CdF2H2MgO2 [#6] was studied in HSE, where its calculated electronic band gap equals 4.7 eV.

AlGa2Ni3 [#123] was studied in mBEEF, where its DOS within ~0.4 eV of EF equals 0.435 states/eV per atom.

Nb3CrC4 [Pm-3m] (-2% biaxial strain in the (001) plane) was studied in r²SCAN, where its net magnetic moment μ equals 0.3 μB/atom.

Within HSE12, AlN [#194] is found to have a calculated electronic band gap of 6.7 eV. As measured, AlN (2H, P63mc) has a band gap of 6.2 eV (300 K).

AsGa5P2Sb2 [#119] (lattice fixed to that of In5P2AsSb2) was studied in HSE, where its calculated electronic band gap equals 0.0 eV.

Within LDA, Al2InP3 [#182] (biaxially strained by -3.6% in the (10-10) plane) (remark: doubtful) is found to have a wavenumber of the lowest-lying optical phonon at the Brillouin zone centre (negative if imaginary) of -25.38 cm⁻¹.

Within SCAN+rVV10, CsK4ClI4 [Immm] is found to have a conduction-band effective mass of 0.38 m₀.

AlSeTe3TlZn [#1] was studied in DD-RSH-CAM, where its calculated electronic band gap equals 1.1 eV.

Within r²SCAN, MgO3Si [#12] (biaxially strained by +0.8% in the (001) plane) is found to have a calculated minimum direct band gap of 5.642 eV. As measured, unstrained MgO3Si (enstatite, Pbca) has a band gap of 8.8 eV (300 K, normal-incidence specular reflectance).

Within MS-B86bl, AlB2-type B2Cr is found to have a volume of 8 Å3/atom. Experimentally, B2Cr (P6/mmm) has a volume of 7.82 Å³/atom (diffraction).

BrCl5CsSiTl [#44] was studied in LDA, where its ΔHf equals -1.5 eV atom⁻¹.

CaCrMnP2 [#119] (biaxially strained by -1.5% in the (100) plane) was studied in PET-OMat-S (machine-learned potential), where its wavenumber of the lowest-lying optical phonon at the Brillouin zone centre (negative if imaginary) equals 184.0 cm⁻¹.

Ba2N4TiZr [#99] (biaxially strained by -1.2% in the (001) plane) was studied in HSE (remark: without LO-TO splitting), where its highest Γ-point phonon frequency equals 801 cm⁻¹.

Within GGA-PBEsol, Cd2O3Zn [#9] is found to have a wavenumber of the lowest-lying optical phonon at the Brillouin zone centre (negative if imaginary) of 51.11 cm⁻¹.

AuO3V [#148] was studied in GGA-PBEsol, where its conduction-band effective mass equals 1.96 m₀.

F6SSr [#5] was studied in GGA-PBEsol (remark: doubtful), where its mean nearest-neighbour distance equals 1.923 Å, its cell parameter a equals 6.392 Å, its length of lattice vector b equals 6.374 Å, its unit-cell edge length c equals 6.282 Å and its angle between the a and c axes of the conventional cell equals 112.8 deg.

InZr4Cu [P4/mmm] was studied in r²SCAN, where its cell parameter a equals 3.182 Å, its unit-cell edge length c equals 12.47 Å, its theoretical density equals 7.145 g/cm3, its mean nearest-neighbour distance equals 3.009 Å and its average distance from In to its 12 nearest neighbors equals 3.187 Å.

Within GGA-PBEsol, AlNbO4 [P2/c] is found to have a ΔHf of -2.9 eV atom⁻¹.

Within GGA-PBEsol, Cu2Hf2Pd [#139] is found to have a B0 of 154 GPa.

Al6P3SbAs2 [Cm] was studied in r²SCAN, where its ⟨d⟩ from the Al site to its 4 NNs equals 2.453 Å.

Within HSE, Mo2NZr [#65] (lattice fixed to that of Hf2ZrN) is found to have a calculated electronic band gap of 0.0 eV.

Within HSE, KNa2P [#59] (biaxially strained by +1.5% in the (001) plane) is found to have a calculated minimum direct band gap of 0.875 eV, a strain energy Es of 1.302 meV atom⁻¹ and a mean in-plane stress σ∥ (positive = tensile) of 0.492 GPa.

AuHfNbTi [#99] was studied in mBEEF, where its DOS within ~0.2 eV of EF equals 0.987 states/eV per atom and its average band velocity magnitude at EF equals 3.742 10⁵ m/s.

BaCuLa2 [#99] was studied in LDA (VWN), where its DOS within ~0.2 eV of EF equals 1.330 states/eV per atom and its average band velocity magnitude at EF equals 2.749 10⁵ m/s.